NbSiC2 (No. 156), on the lattice of TiSiC2
functional: PBE
mean nearest-neighbor separation: 1.937 angstrom
average of the 4 shortest interatomic distances from the Nb site: 2.042 angstrom

CdZnS2 (No. 156), +0.5% biaxial strain in the (0001) plane
functional: PBEsol
directionally averaged hole effective mass (harmonic mean): 0.401 mₑ
total energy per atom referenced to zero strain: 0.281 meV/atom
average in-plane normal stress (+ tensile, − compressive): 0.567 GPa

MoIrSi (No. 216)
functional: PBEsol
mean density of states in a window of roughly ±0.2 eV centred on EF: 0.742 states/eV per atom
⟨vF⟩: 3.765 10⁵ m/s

Hf2ZrS6 (R-3)
functional: PBE+D3(BJ)
cell volume per atom: 21.6 Å3/atom

CuInAsCl (No. 160), on the lattice of CuGaAsCl
functional: PBE+D3(BJ)
remark: doubtful
mean density of states in a window of roughly ±0.2 eV centred on EF: 0.424 states/eV per atom

In3GaN4 (No. 6)
functional: r2SCAN
cell volume per atom: 14.5 Å3/atom

MgHgS2 (No. 160), -0.8% uniaxial strain along [11-20]
functional: PET-MAD-S 1.6 (machine-learned potential)
lowest ω_opt(Γ) (< 0 if imaginary): 46.10 cm⁻¹

W2MoCrC4 (No. 25), -0.5% biaxial strain in the (001) plane
functional: PBEsol
cell volume per atom: 9.7 Å3/atom

CSi3 (No. 156)
functional: PBEsol
mean density of states in a window of roughly ±0.2 eV centred on EF: 0.222 states/eV per atom
⟨vF⟩: 5.243 10⁵ m/s

Sb2S3, sheet
functional: PBEsol
lowest ω_opt(Γ) (< 0 if imaginary): 55.73 cm⁻¹

InGaN2 (No. 8)
functional: PBEsol
theoretical min. direct gap: 0.455 eV
experiment: In0.5Ga0.5N (alloy, wurtzite, P63mc): band gap 1.75 eV (film, 295 K, optical absorption)

Sc3YB2N6 (Cm)
functional: PBEsol
ρ_calc: 3.154 g/cc
mean nearest-neighbor separation: 1.686 angstrom
lattice constant a: 12.18 angstrom
unit-cell edge length b: 3.635 angstrom
c lattice constant: 8.031 angstrom
β (conventional cell): 102.6 degrees

CdHgS2 (Cm), +0.5% uniaxial strain along [100]
functional: HSE06@PBE
theoretical min. direct gap: 1.167 eV

Al3P2As (Imm2), +0.8% biaxial strain in the (001) plane
functional: GFN1-xTB (tight binding)
total energy per atom referenced to zero strain: 0.805 meV/atom
average in-plane normal stress (+ tensile, − compressive): 0.746 GPa

SnTi3Se8 (No. 81)
functional: PET-MAD-S 1.6 (machine-learned potential)
remark: without LO-TO splitting
highest Γ-point phonon frequency: 342 cm⁻¹

Zn2HfGeO6 (No. 146)
functional: r2SCAN
theoretical VBM–CBM gap: 3.77 eV

W6PtAg (No. 200)
functional: PET-OMat-S (machine-learned potential)
cell volume per atom: 16.2 Å3/atom

RuPdNi2Ge4 (Pm), +1% biaxial strain in the (001) plane
functional: r2SCAN
cell volume per atom: 14.6 Å3/atom

Ga3AlO6 (Cm), -0.75% uniaxial strain along [001]
functional: SevenNet-0 (machine-learned potential)
cell volume per atom: 10.5 Å3/atom

AuInO2 (No. 99)
functional: LDA
mean density of states in a window of roughly ±0.2 eV centred on EF: 0.610 states/eV per atom
⟨vF⟩: 2.233 10⁵ m/s

V3Mn3Sn2 (No. 6), at 7.5 GPa
functional: LDA
remark: doubtful
mean density of states in a window of roughly ±0.2 eV centred on EF: 0.800 states/eV per atom
spin polarisation in the vicinity of the Fermi level: 4.39 %
largest local spin magnetic moment μ_spin: 1.723 μ_B

MgCdZn2O4 (No. 8), +1.5% uniaxial strain along [010]
functional: PW91
theoretical min. direct gap: 0.960 eV

NaSb2NbO6 (P4mm), at 2 GPa
functional: PBE+D3(BJ)
cell volume per atom: 14.1 Å3/atom

SnSiGe2 (P3m1), +2.4% uniaxial strain along [11-20], other dimensions held
functional: GFN1-xTB (tight binding)
remark: without LO-TO splitting
highest Γ-point phonon frequency: 368 cm⁻¹

Fe2IrPt3Ni2 (No. 47)
functional: PET-OMat-S (machine-learned potential)
lowest ω_opt(Γ) (< 0 if imaginary): 79.93 cm⁻¹

W4Te3S5, 2D sheet, +0.75% biaxial strain in its plane
functional: WC
remark: doubtful
work function φ: 5.08 eV

Ga3As2Sb (P3m1), on the lattice of In3As2Sb
functional: PW91
remark: doubtful
mean density of states in a window of roughly ±0.2 eV centred on EF: 0.061 states/eV per atom

In3AlN4 (R3m), +1.6% biaxial strain in the (0001) plane, other dimensions held
functional: PBE
mean nearest-neighbor separation: 2.091 angstrom
d_min(Al–first shell): 1.885 angstrom
distance from aluminum to the furthest atom in its first coordination sphere: 2.093 angstrom

Cd2ZnTe3 (No. 119), at 1 GPa
functional: SevenNet-0+D3(BJ) (machine-learned potential)
cell volume per atom: 31.7 Å3/atom

monoclinic nickel tungstate, -2% biaxial strain in the (100) plane
functional: PET-OMat-S (machine-learned potential)
cell volume per atom: 11.0 Å3/atom
experiment: unstrained NiWO4 (P2/c): volume 10.65 Å³/atom (diffraction)

HfGeTi2O8 (Pmm2), -3% biaxial strain in the (001) plane, other dimensions held
functional: SCAN
directionally averaged hole effective mass (harmonic mean): 2.071 mₑ

TiBiFe2O6 (No. 146), +3% biaxial strain in the (0001) plane
functional: PBEsol
largest local spin magnetic moment μ_spin: 3.562 μ_B
average in-plane normal stress (+ tensile, − compressive): 7.303 GPa